Formula & Space group & Case & observed & Theory & Remark & Result \\
\hline
Nb$_{3}$InN$_{4}$ & Pm-3m & - & - & DFT-LDA & - & calculated bandgap energy 0.00 eV \\
GeSc2Se2Te2 & Imm2 & - & - & WC & doubtful: the gap is so narrow that the bands may be inverted & average electron effective mass 0.39 m0 \\
Ga$_{6}$As & R-3m & - & - & GGA-PBE & - & elastic stiffness constant C$_{33}$ 74.64 GPa; elastic stiffness constant C$_{44}$ 27.99 GPa; polycrystalline Poisson's ratio ν (Hill average) 0.243; aggregate compressional wave velocity V$_{P}$ 4.039 km s⁻¹; polycrystalline transverse sound velocity 2.352 km s⁻¹; θ$_{D}$^el 268.8 K \\
GaYP$_{2}$ & P3m1 & - & - & GGA-PBE & doubtful & static relative permittivity 14.8 \\
MnFeNi$_{6}$ & Fm-3m & - & - & PET-OMat-S (machine-learned potential) & - & frequency of the lowest Γ-point optical mode (negative values denote imaginary frequencies) 131.7 cm^-1 \\
MnSe$_{2}$O$_{5}$ & C2/c & - & - & r²SCAN & - & total magnetic moment per atom 0.00 μB/atom \\
Ba2ScTaO6 & Pmm2 & -2% biaxial strain in the (010) plane & unstrained Ba2ScTaO6 (Fm-3m): band gap 4.66 eV (powder, diffuse reflectance) & GGA-PBE & - & calculated bandgap energy 1.19 eV \\
YNbO$_{4}$ (yttrium niobate) & P2$_{1}$ & - & - & optB86b-vdW & - & directional harmonic mean hole mass ⟨1/m$_{h}$*⟩⁻¹ 1.773 m0 \\
W$_{4}$S$_{5}$Se$_{3}$ & P3m1 & - & - & GFN1-xTB (tight binding) & - & cell volume per atom 17.6 Å^3/atom \\
RuNiSi4 & R-3m & - & - & GGA-PBEsol & - & electronic density of states near the Fermi level (within about 0.2 eV) 0.352 states/eV per atom \\
Hg$_{5}$S$_{4}$Se & R3m & - & - & MACE-MPA-0 (machine-learned potential) & - & formation enthalpy -0.15 eV per atom \\
HfTiSi$_{2}$ & Cmmm & - & - & LDA (VWN) & - & electronic density of states near the Fermi level (within about 0.2 eV) 0.519 states/eV per atom \\
TiSiC$_{2}$ & P6$_{3}$mc & - & - & AM05 & - & directional harmonic mean hole mass ⟨1/m$_{h}$*⟩⁻¹ 0.698 m0 \\
Ge$_{2}$Sb$_{2}$Te$_{5}$ (GST) & Cm & -1% (001) biaxial strain & - & GGA-PBEsol & - & E$_{strained}$ − E$_{unstrained}$ 2.045 meV per atom; mean in-plane normal stress in the tension-positive convention -1.090 GPa \\
rock salt cesium chloride & - & - & volume 43.24 Å³/atom (diffraction) & DFT-LDA & - & cell volume per atom 38.8 Å^3/atom \\
PBr$_{3}$ (phosphorus tribromide) & P6$_{3}$ & -0.5% (0001) biaxial strain & - & PBE0 & - & calculated E$_{g}$^dir 4.753 eV \\